Computed values

With r2SCAN, we obtain for FeB-type hafnium monosilicide an elastic constant C44 of 86.6 GPa, an elastic constant C55 of 105 GPa and an elastic constant C66 of 154 GPa. Calculations on PdSrSbO6 (P312) with r2SCAN yield a cell volume per atom of 14.2 A^3/atom. With HSE06, we obtain for Mo2Ba2F11 (P3_2) a theoretical minimum direct band gap of 1.63 eV. Calculations on NpPt3Cs2S6 (Fmmm) with r2SCAN+rVV10 yield a magnetic moment of 0.00 Bohr magnetons per atom. Calculations on Ga3RhLa2 (Cm) with r2SCAN yield a n(Ga 4s) per atom summed over filled states of 1.1, a normalized first moment of the occupied Ga 4s projected density of states about EF of -6.32 eV, a n(Ga 4p) per atom summed over filled states of 2.0 and a normalized first moment of the occupied Ga 4p projected density of states about EF of -2.48 eV. Calculations on CH7NO (Pbca) with r2SCAN+rVV10 yield a cell volume per atom of 7.4 A^3/atom. In experiments on CH7NO (Pbca), the volume is 8.01 Å³/atom (4 K, diffraction). With r2SCAN, we obtain for Ga2Ru3La (P6/mmm) a n(Ga 4s) per atom summed over filled states of 1.1, a normalized first moment of the occupied Ga 4s projected density of states about EF of -7.06 eV, a n(Ga 4p) per atom summed over filled states of 2.1 and a normalized first moment of the occupied Ga 4p projected density of states about EF of -3.27 eV. Calculations on V2SbP3O12 (C2/c) with HSE06 yield a theoretical minimum direct band gap of 3.21 eV and a theoretical electronic band gap Eg with SOC included of 3.12 eV.